Mg3SSe2 (P-6m2); PET-OMat-S+D3(BJ) (machine-learned potential); volume per atom 19.3 Å³ per atom
Pb2CGe (P3m1), at 4 GPa; rev-vdW-DF2; volume per atom 22.5 Å³ per atom
monoclinic Ga<sub>5</sub>AlN<sub>6</sub> (#8); SevenNet-l3i5 (machine-learned potential); volume per atom 11.6 Å³ per atom
hexagonal MnPd (#194); PBE (remark: not the ground state); volume per atom 15.3 Å³ per atom [experiment: MnPd (P4/mmm): volume 14.84 Å³/atom (diffraction)]
SiC4 (R3m); PBE; volume per atom 7.6 Å³ per atom
η2-AlCu (#12); LDA; volume per atom 13.3 Å³ per atom [experiment: volume 14.03 Å³/atom (diffraction)]
chalcopyrite copper gallium telluride; revPBE+D3(BJ); volume per atom 26.9 Å³ per atom
monoclinic LiScAs<sub>2</sub>O<sub>7</sub> (#5), under uniaxial strain of -1.2% in the [100] direction; PET-OMAD-S (machine-learned potential); volume per atom 12.6 Å³ per atom
triclinic Hf<sub>3</sub>ZrO<sub>8</sub> (#1); r2SCAN; volume per atom 11.5 Å³ per atom
KTaS3 (R3c); PBEsol; volume per atom 22.3 Å³ per atom
tetragonal Al<sub>2</sub>PSb (#115); PBE+D4; volume per atom 24.4 Å³ per atom
In2Ga2AlAs5 (R3m), +3% biaxial strain in the (0001) plane; GFN1-xTB (tight binding); volume per atom 25.4 Å³ per atom
R-niobium pentoxide; MACE-MPA-0+D3(BJ) (machine-learned potential); volume per atom 14.5 Å³ per atom [experiment: volume 14.64 Å³/atom (diffraction)]
tetragonal LiGaO<sub>2</sub> (lithium gallate) (#123); PBE+rVV10L; volume per atom 8.6 Å³ per atom [experiment: LiGaO2 (Pna21): volume 10.75 Å³/atom (diffraction)]
hcp nickel (#194); SevenNet-0 (machine-learned potential); volume per atom 10.8 Å³ per atom [experiment: Ni (Fm-3m): volume 10.94 Å³/atom (diffraction)]
rhombohedral NaInCl<sub>4</sub> (sodium tetrachloroindate) (#166); PBE+D3(BJ); volume per atom 24.0 Å³ per atom